First-principles data

AgZrZn2 in Amm2 by BEEF-vdW → average volume per atom 17.9 Å3/atom
rhombohedral CuAl$_4$ in R$\bar{3}$m by r2SCAN+SOC → average volume per atom 14.9 Å3/atom
tetragonal Hf$_4$RhZn in P4/mmm by TPSS → average volume per atom 18.9 Å3/atom
InGa3Al4N8 in P3m1 by DFT-r2SCAN → average volume per atom 11.4 Å3/atom
cubic HfNbAl$_4$ in F$\bar{4}$3m by PET-MAD-S 1.6 (machine-learned potential) → average volume per atom 16.3 Å3/atom
tetragonal YRu$_2$AlSi in I4mm by MACE-MPA-0 (machine-learned potential) → average volume per atom 17.6 Å3/atom
trigonal AuSnSb in P3m1 by HSEsol → average volume per atom 24.1 Å3/atom
TaW3Mo2 in Cmm2 by r2SCAN+SOC → average volume per atom 16.1 Å3/atom
hexagonal MgZnAl in P$\bar{6}$2m by DFT (LDA) → average volume per atom 16.9 Å3/atom
rhombohedral BaTiO3 in R3m, -0.8% biaxial strain in the (11-20) plane by DFT (LDA) → average volume per atom 12.3 Å3/atom; vs measured: unstrained BaTiO3 (R3m): volume = 12.84 Å³/atom (diffraction)
Rb4HCl2Br in P2/m, -1% uniaxial strain along [100] by DFT-r2SCAN → average volume per atom 36.0 Å3/atom
hexagonal TaMo$_2$AlB$_8$ in P6/mmm by DFT-PBEsol → average volume per atom 8.7 Å3/atom
rhombohedral SrCaAsBr in R3m by PET-MAD-S 1.6+D3(BJ) (machine-learned potential) → average volume per atom 30.0 Å3/atom
monoclinic Ca$_2$Au$_3$Ga in Cm by DFT-PBEsol → average volume per atom 21.2 Å3/atom
tetragonal Ni$_2$Cu$_2$Al in I4/mmm, +2% biaxial strain in the (001) plane by r2SCAN+rVV10 → average volume per atom 11.3 Å3/atom
trigonal PbSiCSn in P3m1 by DFT-r2SCAN → average volume per atom 22.4 Å3/atom
monoclinic MgTa$_2$O$_6$ in C2/m by HSE12s+SOC (remark: doubtful: the cells may differ in a second way, such as a distortion that only some of them made, so their differences needn't come from the stated change) → average volume per atom 12.2 Å3/atom; vs measured: MgTa2O6 (P42/mnm): volume = 11.38 Å³/atom (diffraction)
tetragonal BaSrLaCa$_3$ in I4/mmm by r2SCAN+SOC → average volume per atom 47.5 Å3/atom
orthorhombic Pt$_2$CuGa in Pmmm by DFT-HSE06 → average volume per atom 14.0 Å3/atom
tetragonal Rh$_2$Cu in I4/mmm by PET-OMat-S (machine-learned potential) → average volume per atom 13.5 Å3/atom
tetragonal ScPd$_5$As in P4/mmm by AM05 → average volume per atom 15.6 Å3/atom
tetragonal K$_2$CdSiSe$_4$ in I$\bar{4}$2m by DFT-HSE06 → average volume per atom 27.9 Å3/atom
NbAuAl in P63/mmc by DFT-PBEsol → average volume per atom 16.4 Å3/atom
Pt4Se3S in I-42m by optB88-vdW → average volume per atom 21.6 Å3/atom